compound  space group  case  theory  remark  result  lab value
BiMgTeI3  P3m1  -  r2SCAN+rVV10  -  net spin moment 0.00 μB per atom  -
GdMoN3  C2/c  -  r2SCAN meta-GGA  -  volume 15.0 Å^3/atom  -
chalcopyrite zinc germanium diarsenide  I-42d  H in an interstitial position  r2SCAN, against HSE06's band edges  -  donor transition level below the conduction band minimum 0.26 eV; acceptor ionization energy 0.78 eV; deepest defect transition level, from the nearer of the VBM and CBM 0.26 eV; formation energy of H_i⁺ at the VBM 1.28 eV  -
Zn2AsI  Pna21  -  HSE06 hybrid DFT  -  calculated band-gap energy 2.32 eV  -
DyRuGeSi  P21/m  -  r2SCAN meta-GGA  -  G 57 GPa; elastic modulus (E) 149 GPa  -
Li3Ag5Cd8In8S24  P2  -  r2SCAN meta-GGA  -  volume 24.5 Å^3/atom  -
SbS2  C2/m  -  r2SCAN+rVV10  -  exfoliation energy normalised by in-plane area 30.3 meV/Å²; exfoliation energy excluding the vdW contribution 14.2 meV/Å²  -
Nb2BC  Cmcm  -  DFT (PBEsol)  -  net spin moment 0.00 μB per atom  -
Ag8MnGa7O8SeS7  P1  -  r2SCAN meta-GGA  -  formation enthalpy -0.99 eV per atom  -
Sc3Al2N2  I4/mmm  -  r2SCAN meta-GGA  -  B0 129 GPa  -
AlTaO4 (aluminum orthotantalate)  C2/m  -  r2SCAN meta-GGA  -  formation enthalpy -3.21 eV per atom  -
RbYS2  R-3m  -  the study of doping limits (r2SCAN, against HSE06's band edges)  -  EF − EV at the p-type doping limit 0.00 eV; n-type dopability limit below the conduction-band minimum (CBM) -0.71 eV  -
La3AlHf5Se3S10  C2/m  -  r2SCAN meta-GGA  -  formation enthalpy -1.88 eV per atom  -
Sc5GeSe5  C2/m  -  r2SCAN meta-GGA  -  volume 22.1 Å^3/atom  -
Ti2Nb4Hg4Al2C3  R-3m  -  r2SCAN+rVV10  -  volume 15.9 Å^3/atom  -
AgMgZnF5  C2/c  -  HSE06 hybrid DFT  -  calculated smallest direct band-gap energy Eg,dir 4.18 eV  -
Y7As3Se6  C2/m  -  r2SCAN meta-GGA  -  volume 26.1 Å^3/atom  -
HgZr(BO3)2  R-3  -  HSE06 hybrid DFT  -  calculated smallest direct band-gap energy Eg,dir 4.84 eV; calculated band gap with SOC 4.07 eV  -
ordered Ga0.5Al0.5As  Pna21  -  r2SCAN meta-GGA  -  ρ_calc 4.48 g/cm^3; formation energy with respect to competing phases 13 meV per atom; cohesive energy 3.57 eV per atom  -
Hf5TiC6  P-3m1  (01-14) surface  r2SCAN meta-GGA  on (01−14), N next to Hf, H to C and Hf  kinetic barrier to dissociation of surface-bound NH3 with the r2SCAN meta-GGA 0.91 eV; TS energy for NH3 bond scission calculated with the r2SCAN meta-GGA -0.04 eV  -
Lu8Zr7N6  R3m  -  r2SCAN meta-GGA  -  G 64 GPa; elastic modulus (E) 163 GPa  -
Fe3Al2Si3  P-1  -  HSE06 hybrid DFT  -  calculated band-gap energy 1.00 eV  band gap = 0.18 eV (polycrystal, Arrhenius plot of resistivity)
NaSiSe2  C2/m  -  r2SCAN meta-GGA  -  ρ_calc 3.10 g/cm^3; formation energy with respect to competing phases -15 meV per atom; cohesive energy 3.59 eV per atom  -
SrIn2P2  P63/mmc  -  r2SCAN+rVV10  -  ρ_calc 4.83 g/cm^3; formation energy with respect to competing phases -72 meV per atom; cohesive energy 3.65 eV per atom  -